crystal	symmetry	case	measured	method	result
Pr4Si3S12	No. 161	-	-	r²SCAN	elastic constant C11 80.5 GPa; elastic constant C12 52.0 GPa; elastic constant C13 39.4 GPa; elastic constant C33 108 GPa; elastic constant C44 24.6 GPa; elastic constant C14 4.9 GPa
KNd2NbO6 (potassium neodymium niobium oxide)	No. 12	-	-	r²SCAN	phonon cutoff frequency 841 cm⁻¹; highest Γ-point LO phonon wavenumber 841 cm⁻¹; mean phonon frequency 315 cm⁻¹; first-moment Debye temperature 604 K; width of the largest phonon bandgap 47 cm⁻¹; phonon zero-point energy EZP 58.6 meV atom⁻¹
GdUH2I4	No. 187	at a temperature of 300 K	-	r2SCAN+rVV10	third-order force as a percentage of the second-order force for classical thermal displacements 19; four-phonon percentage of the total scattering rate of heat-carrying phonons 8; wave-like tunneling share of κL in percent 1
Zr3ZnN (zirconium zinc nitride)	No. 63	-	-	r²SCAN	rms atomic displacement of zirconium per Cartesian direction at 0 K 0.035 Å; rms atomic displacement of zinc per Cartesian direction at 0 K 0.043 Å; rms atomic displacement of nitrogen per Cartesian direction at 0 K 0.053 Å
Ba3BP3O12	No. 73	-	-	r²SCAN	conduction-band Fröhlich electron–phonon coupling constant 3.89; polaronic binding energy of a conduction electron 166 meV; electron effective mass including polaronic renormalisation 1.3 m_0; Fröhlich coupling constant α for holes 20.0; effective longitudinal optical phonon frequency 40 meV
Na2Mg(CO3)2	No. 148	electrons as charge carriers	-	HSE06 + SOC	Seebeck coefficient (1e+18 cm⁻³ doping, 600 K) -605 μV K⁻¹; Seebeck coefficient (1e+19 cm⁻³ doping, 600 K) -407 μV K⁻¹; Seebeck coefficient (1e+20 cm⁻³ doping, 600 K) -217 μV K⁻¹; Seebeck coefficient (1e+21 cm⁻³ doping, 600 K) -73 μV K⁻¹
defect chalcopyrite HgGa2S4	I-4	-	volume 22.21 Å³/atom (diffraction)	r²SCAN	mean atomic volume 22.9 Å³/atom
Al2SeO6	Pnnm	holes	-	r2SCAN + SOC	largest ratio of power factor to scattering time at 300 K 6.5 ×10¹⁰ W/(m K² s); largest ratio of power factor to scattering time at 600 K 17 ×10¹⁰ W/(m K² s); largest ratio of power factor to scattering time at 900 K 24 ×10¹⁰ W/(m K² s)
In4Ti3Br12	Cm	-	-	r2SCAN+U+rVV10	total magnetic moment per atom 0.00 Bohr magnetons per atom
C3H5CdNO2S	No. 19	-	-	r2SCAN+rVV10 and r2SCAN	conduction-band Fröhlich electron–phonon coupling constant 4.42; polaronic binding energy of a conduction electron 127 meV; Fröhlich coupling constant α for holes 4.62; polaronic binding energy of a hole 132 meV; effective longitudinal optical phonon frequency 26 meV
Mg2MnTaO6	P1	at 600 K	-	r2SCAN+U	κ_lat 3.6 W/m-K; isotope-pure lattice thermal conductivity (LTC) 3.6 W/m-K; lattice thermal conductivity of a polycrystal with 100 nm grains 2.8 W/m-K; lattice thermal diffusivity αL 1.0 mm²/s; isochoric volumetric heat capacity 3.60 MJ/(m³ K); heat-capacity-weighted anharmonic linewidth (% of frequency) 4.1
Nb5Pd4As4 (niobium palladium arsenide)	No. 87	-	-	PBEsol	Tc with μ* = 0.10 2.0 K; Tc with μ* = 0.16 0.62 K
sudburyite (PdSb)	-	-	-	PBEsol + SOC	ρa(300 K) 15 μΩ cm; ρc(300 K) 17 μΩ cm
PdS2 (palladium sulfide)	No. 12	-	-	r2SCAN+rVV10	average phonon frequency of the Pd atoms 143 cm⁻¹; average phonon frequency of the S atoms 274 cm⁻¹
SiO2	No. 9	valence-band holes	-	HSE06 + SOC	largest ratio of power factor to scattering time at 300 K 20 ×10¹⁰ W/(m K² s); largest ratio of power factor to scattering time at 600 K 31 ×10¹⁰ W/(m K² s); largest ratio of power factor to scattering time at 900 K 34 ×10¹⁰ W/(m K² s)
Bi3SnO7 (bismuth tin oxide)	No. 20	-	-	r²SCAN	mean atomic volume 14.6 Å³/atom